Simulation summary

[r2SCAN] ordered In0.75Ga0.25N (P-43m): Voigt–Reuss–Hill shear modulus = 65.92 GPa, aggregate Young's modulus Y (VRH) = 172.7 GPa, highest zone-center phonon frequency of the computed cell = 611.1 cm⁻¹, mixing energy relative to GaN and InN in the F-43m structure = 32.89 meV/atom, Poisson's ratio ν_H in the Hill approximation = 0.310, H_V (empirical estimate) = 9.953 GPa
[PBEsol] In3Al2N4As (R3m), -1% equibiaxial strain in (10-10): lattice parameter c = 43.34 Å, volumetric mass density = 5.715 g cm⁻³, avg. NN distance r_NN = 2.038 Å, shortest In–X distance (X in the first shell) = 2.126 Å, first-shell In bond distance (max.) = 2.177 Å, perpendicular strain ε_⊥ along the (10-10) normal = 0.888 %
[rVV10] Bi2S3 (C2/c): volume = 29 Å3/atom [experiment: Bi2S3 (Pnma): volume = 25.11 Å³/atom (diffraction)]
[B3LYP] CN (Pnnm), [010] axis strained uniaxially by +0.5%: calculated electronic band gap = 5.7 eV
[LDA] TiAs (P6_3/mmc), under 7.5 GPa: electronic DOS in a window of about ±0.2 eV centered on the Fermi energy = 0.372 states/eV per atom
[PBEsol] AuMgBi (P3m1): electronic DOS in a window of about ±0.2 eV centered on the Fermi energy = 0.380 states/eV per atom, mean carrier speed at the Fermi energy = 8.350 10⁵ m/s, Voigt–Reuss–Hill shear modulus = 8.21 GPa, aggregate Young's modulus Y (VRH) = 23.29 GPa, elastic stiffness coefficient c11 = 80.26 GPa, elastic stiffness coefficient c12 = 35.71 GPa
[PBEsol] ordered Sn0.25Ge0.75 (R3m), +1% equibiaxial strain in (0001): electronic DOS in a window of about ±0.2 eV centered on the Fermi energy = 0.073 states/eV per atom, strain energy E_s = 1.938 meV/atom, average of the two in-plane principal stresses (tension taken as positive) = 1.271 GPa
[SevenNet-l3i5 (machine-learned potential)] Sc2BAlN4 (P3m1): volume = 12 Å3/atom